Simulation summary

We ran PBE+D3(BJ) on monoclinic vanadium oxytrifluoride (space group P2₁/c, monoclinic) (+1.5% biaxial strain in the (010) plane) and found that its calculated minimum vertical band gap is 3.329 eV.
When B2 NbRu (space group Pm-3m) is calculated with DFT (r2SCAN) (remark: doubtful: it includes the strain energy of another functional's geometry), the enthalpy of formation is -0.20 eV atom⁻¹.
We ran DFT (PBEsol) on trigonal Cd₂SSe (space group P3m1, trigonal) (+1.5% uniaxial strain along [0001]) and found that its E_strained − E_unstrained is 1.103 meV atom⁻¹ and its applied uniaxial stress (σ > 0 for tension) is 0.977 GPa.
When trigonal SnWS₃Se (space group P3m1, trigonal) is calculated with DFT (LDA) (remark: doubtful: it includes the strain energy of another functional's geometry), the enthalpy of formation is -0.44 eV atom⁻¹.
We ran DFT (PBE) on tetragonal Zr₉Ni₂P₄ (space group P4/mbm, tetragonal) and found that its magnetic moment per atom is 0.00 μB/atom.
We ran PBE+D3(BJ) on trigonal TaWSSe₃ (space group P3m1, trigonal) and found that its incompressibility is 57 GPa.
When C14 HfAl2 (space group P63/mmc) (+0.8% biaxial strain in the (0001) plane) is calculated with DFT (PBEsol), the strain along the (0001) plane normal is -0.422 %.
When rhombohedral CrVO₃ (space group R3c, rhombohedral) is calculated with PBE+U, the enthalpy of formation is -2.44 eV atom⁻¹.
We ran DFT (PBEsol) on InAlPAs (space group P3m1) (+1% biaxial strain in the (0001) plane, other dimensions held) and found that its calculated minimum vertical band gap is 1.073 eV.
In experiments on AlRu (Pm-3m), the volume is 13.39 Å³/atom (diffraction). When CsCl-type AlRu is calculated with RPBE, the cell volume per atom is 13.8 Å3/atom.
When cubic HfGe (space group Fm3̄m, cubic) is calculated with DFT (PBEsol), the DOS near EF (about ±0.2 eV) is 0.263 states/eV per atom and the ⟨vF⟩ is 4.891 10⁵ m/s.
We ran DFT (LDA) on trigonal KNaCl₂ (space group P3̄m1, trigonal) (+1.5% biaxial strain in the (0001) plane) and found that its directionally averaged hole effective mass (harmonic mean) is 1.246 m_0, its E_strained − E_unstrained is 1.154 meV atom⁻¹ and its mean in-plane stress σ∥ (positive = tensile) is 0.706 GPa.
Measurements on SbI3 (R-3) find a formation enthalpy of -100.4 kJ/mol (298 K). When trigonal antimony triiodide (space group P3̄1m, trigonal) is calculated with PET-OMat-S+D3(BJ) (machine-learned potential), the enthalpy of formation is -0.67 eV atom⁻¹.
We ran revTPSS on tetragonal LiAgSe (space group P4/nmm, tetragonal) (+2% biaxial strain in the (001) plane) and found that its cell volume per atom is 17.9 Å3/atom.
When marcasite-type RuP2 (space group Pnnm) (+3% uniaxial strain along [100]) is calculated with DFT (PBEsol) (remark: without LO-TO splitting), the highest phonon wavenumber at q = 0 (without LO–TO splitting) is 499 cm⁻¹.
In the lab, unstrained SiC (α, P63mc) shows an electron mass of 0.6 m_e (averaged effective mass). We ran DFT (PBEsol) on 21R-silicon carbide (space group R3m, rhombohedral) (+4.5% uniaxial strain along [1-100], other dimensions held) and found that its average electron effective mass is 0.40 m_0.
We ran DFT (PBEsol) on a two-dimensional (2D) nanosheet of Al₄TeSe₂S (+1% uniaxial strain in its plane, at right angles to a shortest lattice vector) and found that its lowest optical phonon frequency at Γ (imaginary shown as negative) is 55.97 cm⁻¹.
We ran rVV10 on trigonal TaVSn₂S₆TeSe (space group P3m1, trigonal) (+2.4% biaxial strain in the (0001) plane) and found that its strain along the (0001) plane normal is -1.804 %.
We ran DFT (PBE) on tetragonal TiIr₂Al (space group P4/mmm, tetragonal) and found that its enthalpy of formation is -0.91 eV atom⁻¹.
When monoclinic Ge₂SSe₃ (space group C2, monoclinic) (-0.8% uniaxial strain along [001]) is calculated with DFT (r2SCAN), the cell volume per atom is 27.1 Å3/atom.
When CuBiF4 (space group Cmmm) (at 12 GPa) is calculated with DFT (PBEsol), the cell volume per atom is 13.4 Å3/atom.
Experimentally, NiSb (P63/mmc) has a volume of 17.28 Å³/atom (diffraction). We ran DFT (PBE) on cubic nickel antimonide (space group Fm3̄m, cubic) and found that its cell volume per atom is 18.1 Å3/atom.
When orthorhombic WMoN₂ (space group Pmm2, orthorhombic) (-1% biaxial strain in the (100) plane) is calculated with optB86b-vdW, the cell volume per atom is 10.0 Å3/atom.
When tetragonal La₂ScAlO₆ (space group P4/mmm, tetragonal) is calculated with DFT (PBEsol), the lowest optical phonon frequency at Γ (imaginary shown as negative) is -130.2 cm⁻¹.
When monoclinic ZrW₂MoN₄ (space group P2/m, monoclinic) (+1.6% uniaxial strain along [100]) is calculated with DFT (PBEsol), the longest center-to-vertex distance in the Zr coordination polyhedron is 2.261 Å and the strain averaged over the two transverse directions is -0.438 %.
We ran DFT (PBEsol) on InGa5Al2N8 (space group I-4m2) (+1% biaxial strain in the (001) plane) and found that its unit-cell parameter a is 6.470 Å, its c-axis lattice parameter is 8.958 Å, its mass density is 5.575 g/cc, its average distance from each atom to its closest neighbor is 1.931 Å, its minimum first-shell distance around N is 1.886 Å and its longest center-to-vertex distance in the N coordination polyhedron is 2.094 Å.
We ran MACE-MPA-0 (machine-learned potential) on rhombohedral Y₂ScAlO₆ (space group R3̄, rhombohedral) and found that its arithmetic mean of the Voigt and Reuss shear moduli is 75.00 GPa, its isotropic Young's modulus in the Voigt–Reuss–Hill (VRH) scheme is 191.5 GPa, its stiffness matrix element C11 is 312.9 GPa, its stiffness matrix element C12 is 131.9 GPa, its stiffness matrix element C13 is 49.55 GPa and its stiffness matrix element C33 is 235.5 GPa.
When Sr5Bi3 (space group P63/mcm) is calculated with PET-OMAD-S (machine-learned potential), the cell volume per atom is 37.2 Å3/atom.
When tetragonal TiAg (space group P4/nmm, tetragonal) is calculated with DFT (PBEsol) (remark: without LO-TO splitting), the highest phonon wavenumber at q = 0 (without LO–TO splitting) is 290 cm⁻¹.
We ran PET-OMAD-S+D3(BJ) (machine-learned potential) on trigonal Ga₄TeSe₃ (space group P3m1, trigonal) and found that its stiffness matrix element C44 is 14.79 GPa.
We ran MS2 on CoAl (space group P63/mmc) and found that its DOS near EF (about ±0.2 eV) is 0.578 states/eV per atom, its spin polarization ratio near the Fermi energy is -30.77 % and its largest on-site spin moment is 0.811 μ_B.
We ran DFT (LDA) on LiPb2LaTi4O12 (space group I4/mmm) and found that its calculated bandgap is 1.90 eV.